Formula	Space group	Method	Result	experimental value
Fe3Ge	Pm-3m	DFT (r2SCAN)	frequency of the lowest Γ-point optical mode (negative values denote imaginary frequencies) 192.4 cm^-1	-
rutile zinc fluoride	P42/mnm	DFT (r2SCAN)	volume per atom 11.6 Å^3/atom	volume = 11.56 Å³/atom (diffraction)